First-principles data

compound, symmetry, case, theory, remark, result, observed
NbTa3O10, "Pm, monoclinic", +4.5% shear deformation between [100] and [001], DFT (PBE), -, strain-induced change in total energy 5.033 meV per atom; shear stress component 2.517 GPa, -
NbZrPb2O6, "P4/mmm, tetragonal", -, DFT-LDA, -, density of electronic states g(E) within roughly 0.2 eV on either side of the Fermi level 0.384 states/eV per atom, -
PtSnS4, "P2/m, monoclinic", -, rev-vdW-DF2, -, cell volume per atom 20.9 A^3/atom, -
Ni4FeCrO8, "C2/m, monoclinic", -, r2SCAN meta-GGA, -, maximum spin magnetic moment on a single atom 4.010 Bohr magnetons, -
Hg3S2Se, "P31m, trigonal", -, Stillinger-Weber (force field), -, B0 62 GPa, -
SnGeSiN4, "Cm, monoclinic", +0.5% biaxial strain parallel to (001), DFT (PBEsol), -, CBM effective mass 0.27 m₀, -
Pt3AlAgO8, "R3m, rhombohedral", -, PBE0@PBE, -, calculated lowest direct bandgap 3.535 eV, -
cubic PbHfO3, Pm-3m, -, r2SCAN+SOC, -, cell volume per atom 13.9 A^3/atom, PbHfO3 (Pbam): volume 13.97 Å³/atom (diffraction)
AlScN2, "P3m1, trigonal", -1.2% [11-20] uniaxial strain, DFT (PBEsol), -, cell volume per atom 12.2 A^3/atom, -
GeY2Sb2Te7, "P3m1, trigonal", +3% biaxial (0001) strain at constant perpendicular cell length, DFT-LDA, -, "strain-induced change in total energy 16.33 meV per atom; average in-plane normal stress (+ tensile, − compressive) 2.666 GPa", -
CdF2, -, atomically thin sheet, PET-MAD-S 1.6 (machine-learned potential), -, lowest zone-center optical phonon frequency (negative if imaginary) 239.7 cm^-1, -
WTiO5, "Amm2, orthorhombic", -1.5% biaxial strain parallel to (010), DFT-LDA, "doubtful: the cells may differ in a second way, such as a distortion that only some of them made, so their differences needn't come from the stated change", unit-cell parameter b 3.843 Å; density ρ 5.912 g/cm3; average nearest-neighbour interatomic distance 1.853 Å; shortest O–X distance (X in the first shell) 1.819 Å; largest O–ligand distance in the first coordination shell 2.047 Å; (010) out-of-plane strain 1.681 %, -
Bi-IV, "Cmce, orthorhombic", +1% biaxial strain parallel to (100), DFT (PBEsol), -, cell length a 11.20 Å; unit-cell parameter b 6.730 Å; unit cell dimension c 6.598 Å; density ρ 11.16 g/cm3; average nearest-neighbour interatomic distance 3.299 Å; shortest Bi–X distance (X in the first shell) 3.260 Å, "Bi (Cmce): a = 4.53, c = 4.87 Å (film, 1 layer, 295 K, STM, on the paper's own axes); unstrained Bi (phase not stated): density 9.8 g/cm³ (solid phase)"
RuCo5, C2/m, -3% biaxial strain in the (100) plane, DFT (PBEsol), -, total magnetic moment per atom 1.10 Bohr magnetons per atom, -
Ru2SnPb3O9, "P4/mmm, tetragonal", +2% biaxial strain parallel to (100), DFT (PBEsol), -, cell volume per atom 13.0 A^3/atom, -
InNiAuMn, "P4_2/mmc, tetragonal", -, DFT (PBEsol), -, density of electronic states g(E) within roughly 0.4 eV on either side of the Fermi level 0.768 states/eV per atom; near-EF spin polarization -48.23 %; maximum spin magnetic moment on a single atom 3.567 Bohr magnetons; energy relative to the ordered F-43m structure 29.98 meV per atom, -
MoSeTe, "P-6m2, hexagonal", +1% biaxial strain parallel to (0001), PET-OMat-S+D3(BJ) (machine-learned potential), -, "strain-induced change in total energy 2.382 meV per atom; average in-plane normal stress (+ tensile, − compressive) 1.706 GPa", -
SrPbTi2O6, I4mm, -, SevenNet-0 (machine-learned potential), -, lowest zone-center optical phonon frequency (negative if imaginary) 76.57 cm^-1, -
4H-ZnS, P63mc, started as P63mc (form 2), DFT-LDA, doubtful: it includes the strain energy of another functional's geometry, energy difference ΔE with respect to the wurtzite phase -1.91 meV per atom, -
Ta5Ti3C4, "P3m1, trigonal", -0.5% [0001] uniaxial strain, DFT (PBE), -, strain-induced change in total energy 0.350 meV per atom; uniaxial stress σ (positive in tension) -1.817 GPa, -
Zn3MgS2Se2, "P3m1, trigonal", -, GW (G0W0 from PBE), -, calculated Eg 2.91 eV, -
SnCdPSb, "R3m, rhombohedral", -, r2SCAN+D3(BJ), doubtful: the gap is so narrow that the bands may be inverted, CBM effective mass 0.04 m₀, -
TaC, "P6_3/mmc, hexagonal", -, r2SCAN meta-GGA, -, cell volume per atom 13.0 A^3/atom, TaC (Fm-3m): volume 11.04 Å³/atom (diffraction)
Al2AsSb, "P-4m2, tetragonal", -, WC, -, lowest zone-center optical phonon frequency (negative if imaginary) 73.54 cm^-1, -